| Compound | Symmetry | Case | Method | Remark | Result | measured |
|---|---|---|---|---|---|---|
| YScAlN$_3$ | #156 | under biaxial strain of -2% in the (0001) plane | PBEsol | - | elastic constant C33 479.6 GPa; elastic constant C44 133.6 GPa; energy relative to the unstrained cell 13.74 meV/atom; mean in-plane stress, positive in tension -9.859 GPa; Poisson's ratio (Hill average) 0.248; longitudinal speed of sound in a polycrystal 8.971 km/s | - |
| rock-salt TiC | Fm-3m | - | PBEsol | - | elastic Debye temperature 945.0 K | Debye temperature 935 K (single crystal, 295 K, from elastic constants, ultrasonic coherent pulse/cw velocities along [110]) |
| InBPSb | #160 | - | TPSS | - | calculated smallest direct gap 0.674 eV | - |
| rocksalt KBr | #225 | pressure: 3 GPa | PET-OMAD-S (machine-learned potential) | - | shear modulus (Hill average) 9.81 GPa; Young's modulus (Hill average) 26.51 GPa; elastic constant C11 71.66 GPa; elastic constant C12 8.84 GPa; elastic constant C44 3.26 GPa; Poisson's ratio (Hill average) 0.352 | KBr (Fm-3m) at ambient pressure: shear modulus 7.9 GPa (298 K, Hill average of single-crystal elastic constants, ultrasonic), C12 5.8 GPa (adiabatic), C44 5.05 GPa (adiabatic), Poisson's ratio 0.282 (isotropic average of measured elastic constants); KBr (NaCl type, Fm-3m) at ambient pressure: C11 34.5 GPa (single crystal, 298 K); KBr (cubic, Fm-3m) at ambient pressure: Young's modulus 26.9 GPa (single crystal) |
| InB$_3$P$_4$ | #215 | - | LDA | doubtful: it includes the strain energy of another functional's geometry | energy of mixing from InP and BP in the F-43m structure 400.1 meV/atom | - |
| zincblende BN | - | under biaxial strain of +2% in the (111) plane | PET-OMat-S (machine-learned potential) | - | volume 6.2 Å³/atom | unstrained BN (F-43m): volume 5.91 Å³/atom (diffraction) |
| MgZnTe$_2$ | #115 | under biaxial strain of +0.5% in the (001) plane | PBEsol | without LO-TO splitting | highest zone-center phonon 272 cm-1 | - |
| SiC | #156 | pressure: 5 GPa | PBEsol | - | lowest optical phonon at the zone centre (negative if imaginary) 163.3 cm⁻¹; mean lattice thermal conductivity at 300 K 464.1 W/(m K); lattice thermal conductivity across the c axis at 300 K 499.0 W/(m K); lattice thermal conductivity along the c axis at 300 K 394.2 W/(m K); mean lattice thermal conductivity at 300 K with a single isotope of each element 530.5 W/(m K) | SiC (4H, P63mc) at ambient pressure: thermal conductivity 4.9 W/(cm K) (298 K, high purity), thermal conductivity 345 W/(m K) (single crystal, along c, 300 K, semi-insulating); SiC (6H, P63mc): thermal conductivity 4.9 W/(cm K), or 490 W/(m K) (single crystal, in the basal plane, 300 K, n-type, N impurity 1e17 per cm3, longitudinal heat flow) |